DFT results

Q: What does GGA-PBE give for CsCuBr3 in P63/mmc?
A: The net magnetic moment is 0.20 μB/atom.

Task: estimate the GGA-PBE result for MnPd2 in Pnma (+0.5% uniaxial strain along [001]).
Answer: net magnetic moment 0.00 μB/atom

Task: estimate the GGA-PBEsol result for B-phase vanadium dioxide ([010], [001] shear strain component = +5.4%).
Answer: net magnetic moment 0.33 μB/atom

Q: What does GGA-PBEsol give for RhCo3 in Cmmm (+1.6% biaxial strain in the (010) plane, other dimensions held)?
A: The net magnetic moment is 1.46 μB/atom.

Task: estimate the GGA-PBEsol result for Cs₂CoS₂ in Ibam.
Answer: net magnetic moment 0.60 μB/atom

Q: What does GGA-PBEsol give for tulameenite (FePt₂Cu)?
A: The net magnetic moment is 0.99 μB/atom.

Task: estimate the GGA-PBEsol result for Na₄RuIrO₆ in C2 (+1.5% [100] uniaxial strain).
Answer: net magnetic moment 0.25 μB/atom

Q: What does r²SCAN give for Co2SiO4 in Fd-3m (+1.6% biaxial strain in the (110) plane)?
A: The net magnetic moment is 0.86 μB/atom.

Q: What does GGA-PBE give for EuZn2Ge2 in I4/mmm (at 0.5 GPa)?
A: The net magnetic moment is 1.40 μB/atom.
In the lab, EuZn2Ge2 (I4/mmm) at ambient pressure shows a saturation moment per atom of 1.32 μB (powder, in a saturating field, 2 K, magnetization at 5.5 T).

Task: estimate the r²SCAN result for VMoTe₂ in P3̄m1 (remark: doubtful).
Answer: net magnetic moment 0.25 μB/atom

Q: What does GGA-PBEsol give for V₃As₂Se₃ in P6̄2m ([0001], [11̄00] shear strain component = +3%) (remark: not the ground state)?
A: The net magnetic moment is 0.39 μB/atom.

Task: estimate the AM05 result for Ni3TeO6 in R3 (remark: not the ground state).
Answer: net magnetic moment 0.60 μB/atom

Task: estimate the GGA-PBEsol result for L21 CrFe₂Al (remark: doubtful).
Answer: net magnetic moment 0.23 μB/atom
Experimentally, it has a saturation moment per atom of 0.417 μB (L21, 4.2 K).

Task: estimate the PBE+U result for Eu₂Zn₅Al in Cmcm.
Answer: net magnetic moment 1.83 μB/atom

Task: estimate the GGA-PBEsol result for MoFe₂B₄ in Immm.
Answer: net magnetic moment 0.20 μB/atom

Task: estimate the r²SCAN result for AlB2-type holmium diboride (ε_biax = +1% in the (0001) plane).
Answer: net magnetic moment 1.33 μB/atom
Measurements on unstrained HoB2 (P6/mmm) find a saturation moment per atom of 3.003 μB (single crystal, 2 K, SQUID magnetization at 5 T along the easy axis).

Task: estimate the GGA-PBEsol result for Li3Fe3PdO8 in R-3m.
Answer: net magnetic moment 0.97 μB/atom

Q: What does DFT-LDA give for MnAu2 in I4/mmm (at 5 GPa)?
A: The net magnetic moment is 1.31 μB/atom.
Experiment gives MnAu2 (I4/mmm) at ambient pressure a saturation moment per atom of 1.16 μB (in a saturating field, field-induced ferromagnetic state, above 20 kOe).

Q: What does GGA-PBEsol give for CrNbN₂ in P4/mmm (+0.8% [001] uniaxial strain)?
A: The net magnetic moment is 0.58 μB/atom.

Q: What does HSE give for TiV₃O₈ in P2/m?
A: The net magnetic moment is 0.25 μB/atom.

Q: What does GGA-PBEsol give for CaZnMnO₄ in I4mm?
A: The net magnetic moment is 0.00 μB/atom.

Q: What does GGA-PBE give for CsTiOSe in Pmm2?
A: The net magnetic moment is 0.22 μB/atom.

Task: estimate the GGA-PBE result for Lu₂Fe₂₁B₆ in Fm3̄m.
Answer: net magnetic moment 1.45 μB/atom

Q: What does GGA-PBE give for LuMn₅ in P6/mmm (using the LuNi₅ cell parameters) (remark: doubtful)?
A: The net magnetic moment is 0.57 μB/atom.